DFT results

Task: estimate the PET-MAD-S 1.6 (machine-learned potential) result for Ba₂YAg₅S₆ (space group C2/m).
Answer: volume 23 Å³/atom

Q: What does HSE06 give for Zr2SSeTe2 (space group P3m1) (-3% biaxial strain in the (0001) plane, other dimensions held)?
A: The density of states within about 0.2 eV of the Fermi level is 0.159 states/eV per atom.

Task: estimate the WC result for Mg₂PtPd (space group I4/mmm).
Answer: formation energy -0.8 eV/atom

Q: What does PBEsol give for LaIrAl₅ (space group P4/mmm)?
A: The phonon-limited resistivity at 300 K is 13 μΩ cm.

Q: What does rigid-ion Morse (force field) give for Ti₃SnO₈ (space group C222)?
A: The highest zone-centre vibration of the computed cell is 877.6 cm⁻¹ and the energy of mixing from TiO2 and SnO2 in the I41/amd structure is 5.001 meV/atom.

Task: estimate the LDA result for Cs2SnCl4Br2 (space group I4/mmm).
Answer: computed smallest direct gap 1.542 eV

Q: What does PBEsol give for Ag₂ZnSiO₄ (space group Pc) (biaxial ε_∥ = +3%, (001) plane)?
A: The energy relative to the unstrained cell is 7.431 meV/atom and the mean in-plane stress, positive in tension is 3.065 GPa.

Task: estimate the PBEsol result for Mg₂ZnAs₂ (space group P3m1) (biaxial ε_∥ = -1.5%, (0001) plane).
Answer: energy relative to the unstrained cell 4.220 meV/atom and mean in-plane stress, positive in tension -2.275 GPa

Task: estimate the r2SCAN result for Ba₄SrAu₂S₂O₆ (space group C2/m).
Answer: mean distance from O to its nearest neighbour 2.048 Å and mean distance from S to its nearest neighbour 2.347 Å

Task: estimate the vdW-DF3-opt1 result for Tl2ZrCl4IBr (space group Cm) (+3% biaxial strain in the (001) plane).
Answer: energy relative to the unstrained cell 4.724 meV/atom and mean in-plane stress, positive in tension 0.840 GPa

Task: estimate the PBEsol result for W5Al (space group Cmmm).
Answer: electron-phonon coupling constant λ 0.950 and electrons' mean free path at 300 K 3.464 nm

When unstrained Ni0.5Pt0.5 (alloy, Fm-3m) is measured, the ordered moment is 0.28 μB (for Ni, magnetic diffuse neutron scattering).
Task: estimate the r2SCAN+rVV10 result for PtNi (space group R-3m) (keeping the CuNi lattice).
Answer: density of states within about 0.2 eV of the Fermi level 0.677 states/eV per atom, mean Fermi velocity 5.757 10⁵ m/s, spin polarisation near the Fermi level -56.32 % and largest spin moment on one atom 0.783 μB

Measurements on unstrained MgO (rocksalt, Fm-3m) find a highest zone-centre phonon of 401 cm⁻¹ (powder, IR absorption).
Q: What does PBEsol give for MgO (space group Fm-3m) (+4.5% shear strain between [001] and [110]) (remark: without LO-TO splitting)?
A: The highest zone-center phonon frequency is 389 cm-1.

Task: estimate the r2SCAN result for Mg₂Cd₂Se₂TeS (space group P1).
Answer: lattice constant a 6.087 Å, lattice constant b 6.090 Å, lattice constant c 7.431 Å, density 4.358 g/cm³ and mean distance to the nearest neighbour 2.562 Å

Task: estimate the PBEsol result for NbZn (space group P4/mmm).
Answer: formation energy -0.1 eV/atom

Task: estimate the HISS result for TaPd (space group P4/nmm) (+0.8% uniaxial strain along [100]).
Answer: volume 16 Å³/atom

Task: estimate the OFR2 result for V₂Ni₂PtPd (space group Pmm2) (ε_biax = -1.5% in the (100) plane, all other strains zero).
Answer: density of states within about 0.2 eV of the Fermi level 0.806 states/eV per atom, energy relative to the unstrained cell 10.65 meV/atom and mean in-plane stress, positive in tension -9.123 GPa

Q: What does HISS give for TaTi3 (space group I4/mmm)?
A: The density of states within about 0.2 eV of the Fermi level is 0.903 states/eV per atom and the mean Fermi velocity is 4.327 10⁵ m/s.

Task: estimate the HSE06 result for Zn2Ga2Sn2BiSb5 (space group C2).
Answer: volume 31 Å³/atom

Task: estimate the rVV10 result for HfPt₂Se₃Te₃ (space group P3m1).
Answer: bulk modulus 44 GPa

Task: estimate the r2SCAN result for Ru₃Al (space group Fm-3m).
Answer: lowest optical phonon at the zone centre (negative if imaginary) 167.0 cm⁻¹

Task: estimate the HSE06 result for Y₂IrNiB₂N₂ (space group P-4m2).
Answer: computed band gap 0.0 eV

Task: estimate the r2SCAN result for AgCuHgSnTe₄ (space group I-4) (under 8 GPa) (remark: without LO-TO splitting).
Answer: highest zone-center phonon frequency 220 cm-1

In the lab, unstrained ZnSe (F-43m) shows a volume of 22.55 Å³/atom (diffraction).
Q: What does Stillinger-Weber (force field) give for ZnSe (uniaxial [111] strain of +3%)?
A: The volume is 23 Å³/atom.

Task: estimate the PBEsol result for LiTlRuH₆ (space group P312) (remark: without LO-TO splitting).
Answer: highest zone-center phonon frequency 1999 cm-1

Task: estimate the PBEsol result for Fe₈Co₃Ni (space group C2/m).
Answer: computed band gap 0.0 eV

Q: What does PBEsol give for Zr₄TiNb₃Ge₄ (space group I-42m) (remark: doubtful)?
A: The energy of mixing from ZrTiGe and ZrNbGe in the P4/nmm structure is -3.512 meV/atom.

Q: What does PBEsol give for In₃As₂Sb (space group I-4m2)?
A: The shear modulus (Hill average) is 23.70 GPa, the Young's modulus (Hill average) is 61.53 GPa, the elastic constant C11 is 87.94 GPa, the elastic constant C12 is 24.90 GPa, the elastic constant C13 is 40.19 GPa and the elastic constant C33 is 70.94 GPa.

Q: What does PET-OMat-S (machine-learned potential) give for Ti₄NiZn (space group P4/mmm)?
A: The formation energy is -0.2 eV/atom.

Q: What does optB86b-vdW give for LuInV2O8 (space group I-4)?
A: The formation energy is -2.7 eV/atom.

Q: What does PBEsol give for RbY2CsS4 (space group P-6m2)?
A: The elastic constant C13 is 25.70 GPa, the elastic constant C33 is 87.05 GPa, the elastic constant C44 is 26.29 GPa, the Poisson's ratio (Hill average) is 0.249, the longitudinal speed of sound in a polycrystal is 4.542 km/s and the transverse speed of sound in a polycrystal is 2.624 km/s.

Task: estimate the GW (G0W0@PBE) result for Li₇TaO₆ (space group R3).
Answer: computed smallest direct gap 6.963 eV